- ordered TiVSi1.5Ge0.5 (Pm, No. 6), +1.2% strain applied along the [100] axis: PBE DOS within ~0.2 eV of EF 0.716 states/eV per atom, E_strain 1.520 meV/atom, tension-positive uniaxial stress 2.858 GPa
- Se (P3121, No. 152), ε_biax = +1.5% in the (0001) plane: SCAN calculated electronic band gap 0.8 eV; vs experiment: unstrained Se (P3121): band gap = 1.8 eV (298 K)
- CdPbTe2 (Cm, No. 8): LDA ⟨vF⟩ 3.606 10⁵ m/s
- RuCo4Si10 (Immm), -1.5% biaxial strain in the (001) plane: LDA calculated electronic band gap 0.0 eV
- TiNbBa2O6 (P4/mmm, No. 123), ε_biax = -2% in the (110) plane: SCAN DOS within ~0.2 eV of EF 0.198 states/eV per atom
- TiO2 (Pca21, No. 29), constrained to the HfO2 lattice: r²SCAN calculated electronic band gap 2.3 eV; vs experiment: unstrained TiO2 (phase not stated): band gap = 3.2 eV
- BiSbS3, sheet: WC (remark: doubtful) E_vac − E_VBM 6.5 eV
- Al2AsSb (P-4m2): PBE+D3 polycrystalline shear wave velocity 2.935 km s⁻¹, Debye temperature from elastic wave velocities 326.7 K
- ordered FeTe0.5Se0.5 (R-3m, No. 166): PET-OMat-S (machine-learned potential) (remark: without LO-TO splitting) ω_max(Γ) 251 cm-1
- delta′-Ti2N, ε_biax = +1.6% in the (001) plane: PBE unit-cell parameter a 4.215 Å, c 8.789 Å, ρ 4.668 g/cc, mean nearest-neighbor separation 2.039 Å, shortest N–neighbor distance in the first coordination shell 2.039 Å, maximum distance from N to its first-shell neighbors 2.113 Å; vs experiment: unstrained Ti2N (P42/mnm): density = 4.91 g/cm³ (X-ray density); unstrained Ti2N (delta', ThSi2 type, I41/amd): a = 4.198, c = 8.591 Å (298 K, composition about 38 at.% N)
- omega-WB2: MACE-MPA-0 (machine-learned potential) bulk modulus B 327 GPa; vs experiment: bulk modulus = 349 GPa (powder, ultrasonic)
- SnAu3 (P-6m2, No. 187), pressure: 10 GPa: LDA calculated electronic band gap 0.0 eV